Experimentally, HfO3Sr (cubic perovskite, Pm-3m) has a band gap of 6.1 eV.
Task: estimate the DFT (PBEsol) result for HfO3Sr [R-3].
Answer: calculated widest gap near the Fermi level 4.573 eV and calculated gap between filled and empty levels 4.573 eV

Q: What does HISS give for a P atom occupying a Bi lattice site in R-phase BiFeO3 (1 in 8)?
A: The calculated widest gap near the Fermi level is 3.701 eV, the calculated gap between filled and empty levels is 3.701 eV, the net spin moment of the cell is 0.000 μB and the largest spin moment on one atom is 4.164 μB.

When Cu2O2Sr (I41/amd) is measured, the band gap is 3.2 eV (p-type).
Task: estimate the mBEEF result for a B atom occupying a Cu lattice site in Cu2O2Sr [I41/amd] (5% B).
Answer: calculated widest gap near the Fermi level 1.693 eV and calculated gap between filled and empty levels 1.693 eV

Task: estimate the N12-SX result for a sheet of CuGeO3.
Answer: calculated widest gap near the Fermi level 3.598 eV, calculated gap between filled and empty levels 3.598 eV and largest spin moment on one atom 0.736 μB

Q: What does HSE06 hybrid DFT give for orthorhombic Cd2O4Sn?
A: The calculated widest gap near the Fermi level is 2.054 eV and the calculated gap between filled and empty levels is 2.054 eV.

Q: What does GW (G0W0@r2SCAN) give for Cl substituting for F in Tl2GeF6 [Fm-3m] (1 in 24)?
A: The calculated widest gap near the Fermi level is 7.215 eV and the calculated gap between filled and empty levels is 7.215 eV.

As measured, InGa4N5 (alloy, P63mc) has a band gap of 2.58 eV (film, 51 nm, band-edge photoluminescence peak).
Q: What does r2SCAN meta-GGA give for Al substituting for Ga (site 3 of 4) in InGa4N5 [Cm] (1 in 12)?
A: The calculated widest gap near the Fermi level is 1.538 eV and the calculated gap between filled and empty levels is 1.538 eV.

Q: What does HISS give for Sn3As2Se6 [P-3]?
A: The calculated widest gap near the Fermi level is 0.520 eV and the calculated gap between filled and empty levels is 0.520 eV.

Q: What does r2SCAN meta-GGA give for an In atom occupying a B lattice site (site 2 of 3) in AlB5N6 [C2] (1 in 20)?
A: The calculated widest gap near the Fermi level is 3.963 eV and the calculated gap between filled and empty levels is 3.963 eV.

Q: What does HSE06 hybrid DFT give for Sr substituting for Rb in RbAuC2 [P4/mmm] (1 in 8)?
A: The calculated widest gap near the Fermi level is 2.772 eV and the calculated gap between filled and empty levels is 0.000 eV.

Q: What does HSE06 hybrid DFT give for Ba substituting for Fr (next to 3 Cl and 3 H) in Fr3HCl2 [P-3m1] (1 in 12) (remark: doubtful: the cell, or its vacuum, may be too small for this result)?
A: The calculated widest gap near the Fermi level is 2.861 eV and the calculated gap between filled and empty levels is 0.184 eV.

Q: What does HSE06+D3(BJ) give for S7SeSn3Zr [P1]?
A: The calculated widest gap near the Fermi level is 0.835 eV and the calculated gap between filled and empty levels is 0.835 eV.

Q: What does HSE06 hybrid DFT give for a neutral Sc-on-Pb antisite in ScPb2BiO6 [P21/c] (40-atom cell) (remark: doubtful)?
A: The calculated widest gap near the Fermi level is 1.483 eV.

Task: estimate the r2SCAN0 result for O5PbSr4 [I4].
Answer: calculated widest gap near the Fermi level 4.722 eV and calculated gap between filled and empty levels 4.722 eV

In the lab, Mo3O8Zn2 (P63mc) shows a band gap of 1.75 eV (polar hexagonal A2Mo3O8 (kamiokite type), single crystal, optical transmittance).
Q: What does vdW-DF-C09 give for Mo3O8Zn2 [P63mc] (remark: doubtful: a label or description may not fit the structure that was computed)?
A: The calculated widest gap near the Fermi level is 0.669 eV and the calculated gap between filled and empty levels is 0.669 eV.

Task: estimate the MS1 result for a neutral Sn vacancy in I2La2Sn [P-3m1] (35-atom cell).
Answer: calculated widest gap near the Fermi level 0.208 eV and calculated gap between filled and empty levels 0.000 eV

Experimentally, undoped CuInS2 (chalcopyrite) has a band gap of 1.5 eV (direct, rounded value).
Task: estimate the HSE06 hybrid DFT result for Se substituting for In in CuAu-ordered CuInS2 [P-4m2] (1 in 8).
Answer: calculated widest gap near the Fermi level 0.788 eV, calculated gap between filled and empty levels 0.357 eV, net spin moment of the cell 1 μB and largest spin moment on one atom 0.284 μB

Q: What does DD-RSH-CAM give for a neutral S vacancy (5-fold site) in GeS5Sr4 [I4] (40-atom cell)?
A: The calculated widest gap near the Fermi level is 2.105 eV and the calculated gap between filled and empty levels is 2.105 eV.

Task: estimate the r2SCAN meta-GGA result for a S atom occupying a Cl lattice site (site 1 of 6) in Cl3KTc [Cc] (1 in 24).
Answer: calculated widest gap near the Fermi level 0.965 eV and calculated gap between filled and empty levels 0.829 eV

Q: What does DFT-LDA give for Bi2GeSnTe5 [R3m]?
A: The calculated widest gap near the Fermi level is 0.288 eV and the calculated gap between filled and empty levels is 0.288 eV.

Q: What does HSE06 hybrid DFT give for Zn substituting for Al in AgCuAl2Te4 [I-42m] (1 in 8)?
A: The calculated widest gap near the Fermi level is 1.419 eV and the calculated gap between filled and empty levels is 0.000 eV.

Task: estimate the revM11 result for CdGa2Se2Te2 [C2].
Answer: calculated widest gap near the Fermi level 6.269 eV and calculated gap between filled and empty levels 6.269 eV

Q: What does DD-r2SCANH give for Bi substituting for Te (site 2 of 3) in Zn4STe3 [P3m1] (1 in 12) (remark: doubtful)?
A: The calculated widest gap near the Fermi level is 0.696 eV, the net spin moment of the cell is 0.000 μB and the largest spin moment on one atom is 0.000 μB.

Task: estimate the HSE06 hybrid DFT result for a Sr atom occupying a K lattice site in AuH3K [I4/mmm] (1 in 8).
Answer: calculated widest gap near the Fermi level 1.761 eV and calculated gap between filled and empty levels 0.000 eV

Q: What does HSE06 hybrid DFT give for a Re atom occupying a W lattice site in scheelite-type BaO4W [I41/a] (1 in 4)?
A: The calculated widest gap near the Fermi level is 3.043 eV, the calculated gap between filled and empty levels is 2.017 eV, the net spin moment of the cell is 1 μB and the largest spin moment on one atom is 0.702 μB.

Task: estimate the r2SCAN+rVV10 result for a neutral Ca antisite on the Pt site in CaNiO8Pt3 [R-3m] (26-atom cell).
Answer: calculated widest gap near the Fermi level 0.433 eV and calculated gap between filled and empty levels 0.162 eV

Task: estimate the HSE06 hybrid DFT result for Al6C3N2 [R-3m].
Answer: calculated widest gap near the Fermi level 0.441 eV and calculated gap between filled and empty levels 0.441 eV

Task: estimate the HSE06 hybrid DFT result for O6Ra2SnZr [Fm-3m].
Answer: calculated widest gap near the Fermi level 5.566 eV and calculated gap between filled and empty levels 5.566 eV

Task: estimate the r2SCAN+D3(BJ) result for Br substituting for Se (site 3 of 7) in Ga5Al3TeSe7 [P3m1] (1 in 21) (remark: doubtful: the moment doesn't fit the electron count, so bands are partly filled on this k-mesh).
Answer: calculated widest gap near the Fermi level 0.444 eV and calculated gap between filled and empty levels 0.000 eV

Task: estimate the DFT (PBEsol) result for F6FeLiRb2 [Fm-3m] (remark: doubtful: two programs disagree under PBEsol).
Answer: calculated widest gap near the Fermi level 1.387 eV and calculated gap between filled and empty levels 1.387 eV

Q: What does DSH give for wolframite-type InO4V?
A: The calculated widest gap near the Fermi level is 3.743 eV and the calculated gap between filled and empty levels is 3.743 eV.

Q: What does HSE06 hybrid DFT give for a neutral Cu vacancy in CuH6IrK2 [P-3m1] (60-atom cell)?
A: The calculated widest gap near the Fermi level is 2.717 eV, the calculated gap between filled and empty levels is 0.374 eV, the net spin moment of the cell is 1 μB and the largest spin moment on one atom is 0.563 μB.